Crystal & Space group & Case & measured & Functional & Volume [Å³/atom] \\
\hline
purple plague (AuAl2) & Fm-3m & - & volume 18.00 Å³/atom (diffraction) & DFT (PBEsol) & 18.0 \\
Cu6Pt & No. 166 & at 2.5 GPa & - & WC & 11.9 \\
AlGaIn2O6 & No. 146 & at 8 GPa & - & PBE+D3 & 10.7 \\
CaTaSbO6 & F-43m & - & - & DFT (PBEsol) & 13.3 \\